First-principles data

Formula	Symmetry	System	Method	Remark	Result	lab value
In2GaAs2Sb	P-3m1	under -0.8% of biaxial strain in the (0001) plane (on the ordered crystal's own axes)	PBE+D3(BJ)	-	density of states within about 0.4 eV of the Fermi level 0.486 states/eV per atom	-
AuIn2	Fm-3m	Pt at the Au position (Pt_Au), 1 in 8	MACE-MPA-0 (machine-learned potential)	-	substitution energy -0.79 eV	-
α-Ga2O3	R-3c	Si at the Ga position (Si_Ga), 1 in 16	AM05	-	calculated widest gap near the Fermi level 2.114 eV; calculated gap between filled and empty levels 0.000 eV	undoped Ga2O3 (α, corundum, R-3c): band gap = 5.1 eV
BiIn2GaO6	R3	neutral Bi-on-In antisite defect (Bi_In) (site 1 of 2), 30-atom cell	GGA-PBE	-	mean outward shift of the defect site's first shell of neighbours 0.143 Å; largest shift of a host atom 0.170 Å	-
PtCu2	I4/mmm	(100) surface, 6.9 Å film	WC	-	density of states within about 0.2 eV of the Fermi level 0.504 states/eV per atom	-
Be2ZnCd3Te6	P1	neutral missing Te atom (v_Te) (site 4 of 6), 36-atom cell, from the pure elements	r²SCAN	-	defect formation energy 3.02 eV	-
MnPS3	-	two-dimensional (2D) nanosheet	r²SCAN	not the ground state	net moment 1.00 μB/atom	-
SnSi	Pmma	(001) slab, 12.2 Å film, hydrogen-capped	GGA-PBE	-	distance between the film's outermost nuclei other than H 10.35 Å; shortest distance between two atoms other than H 2.451 Å	-
MgSnCTe	R3m	(11-20) slab, 7.8 Å film	GGA-PBE	-	ionization energy 4.54 eV	-
WTiSe2Te2	P-6m2	neutral Se-on-Te antisite defect (Se_Te), 24-atom cell	rev-vdW-DF2	-	density of states within about 0.4 eV of the Fermi level 0.448 states/eV per atom	-
D023 ZrAl3	-	(100) slab, 10.0 Å film	GGA-PBE	doubtful: it includes the strain energy of another functional's geometry	surface energy 1.74 J/m2	-
TiSnS4	P3m1	-	PBE+D3(BJ)	-	lattice constant a 3.530 Å; lattice constant c 11.48 Å	-
HfTiO4	P2/c	-	GGA-PBE	-	calculated smallest direct gap 2.918 eV	-
Ni2InSb	Pmn2_1	(100) slab, 3.8 Å film	GGA-PBEsol	-	mean distance to the nearest neighbour 2.490 Å; distance between the film's outermost nuclei 3.299 Å; shortest distance between two atoms 2.475 Å	-
brucite-type H2ZnO2	-	two-dimensional (2D) nanosheet, 1 layer	PBE+D3(BJ)	-	cleavage energy 0.57 J/m2	-
Ir	-	(001) slab, 9.6 Å film	vdW-DF-C09	-	calculated band gap 0.00 eV	bulk Ir (fcc, Fm-3m): band gap = 0 eV (a metal, no gap)
Ge	-	-	r²SCAN	-	shear modulus (Hill average) 55.10 GPa; Young's modulus (Hill average) 131.3 GPa; elastic constant C11 125.8 GPa; elastic constant C12 43.50 GPa; elastic constant C44 67.02 GPa; Poisson's ratio (Hill average) 0.192	shear modulus = 52 GPa (300 K, sqrt(C44(C11-C12)/2) from single-crystal constants), Young's modulus = 130.3 GPa (cubic, 298 K), C11 = 129 GPa (diamond), C12 = 48 GPa (diamond), C44 = 67.1 GPa (diamond structure), Poisson's ratio = 0.278 (cubic)
ZnSiO3	Imm2	P at the O position (P_O) (site 3 of 4), 1 in 30	GGA-PBEsol	-	net spin moment of the cell 1 μB; largest spin moment on one atom 0.260 μB	-
BiSbS3	Cm	neutral missing Sb atom (v_Sb) (5-fold site), 30-atom cell, from the pure elements	SevenNet-0+D3(BJ) (machine-learned potential)	-	defect formation energy 1.14 eV	-
Hf3Zr3Al2N2	Amm2	Ga substituting for Al (site 1 of 2), 25% Ga	GGA-PBEsol	-	density of states within about 0.4 eV of the Fermi level 0.540 states/eV per atom	-
rock-salt SrS	Fm-3m	-	GGA-PBE	-	mean electronic relative permittivity 4.651; long-wavelength refractive index (mean over directions) 2.157; birefringence (extraordinary less ordinary index) 0.000	electronic permittivity = 4.4 (rock-salt), refractive index = 2.107 (at 589 nm, tabulated sodium D-line value)
Cu2InGaO4	Pnnm	Cl substituting for O (next to 1 Cu, 1 Ga and 2 In), 6.25% Cl	GGA-PBE	-	calculated gap between filled and empty levels 0.000 eV	-
Sb4Se3S3	-	two-dimensional (2D) nanosheet	PBE+D3	doubtful: the cell and its end members may not have kept one structure	energy of mixing from Sb2S3 and Sb2Se3 as such sheets 6.427 meV/atom	-
Ag16Br4SI11	P3m1	-	SCAN	-	calculated widest gap near the Fermi level 1.349 eV; calculated gap between filled and empty levels 0.000 eV	-
Pb3ZrTi2O9	P4mm	neutral missing O atom (v_O) (site 6 of 6), 30-atom cell	LDA	-	calculated widest gap near the Fermi level 1.684 eV; calculated gap between filled and empty levels 0.000 eV	-
PtTe2	-	(10-10) film, about 10 Å thick, with Se for the outermost Te	GGA-PBEsol	-	density of states within about 0.2 eV of the Fermi level 0.627 states/eV per atom	-
NbP	I4_1md	under -2% of biaxial strain in the (001) plane	GGA-PBE	-	lattice constant a 3.276 Å; lattice constant c 11.69 Å	unstrained NbP (NbP type, room-temperature phase, I41md): a = 3.325, c = 11.38 Å
BiSbIBr5	-	two-dimensional (2D) nanosheet	HSE	-	calculated band gap 3.17 eV	-
HfTiN2	P4/mmm	W at the Ti position (W_Ti), 1 in 8	r²SCAN	-	density of states within about 0.4 eV of the Fermi level 0.401 states/eV per atom	-
AgSe	F-43m	(110) surface, 6.3 Å film	GGA-PBE	-	work function 5.71 eV	-
In2SeS	P-3m1	sheet, 2 layers	r2SCAN+D3(BJ)	-	electron affinity 4.62 eV	-
Sn2PbCdZnSe5	Cm	-	AM05	-	mean electron mass 0.16 m_e	-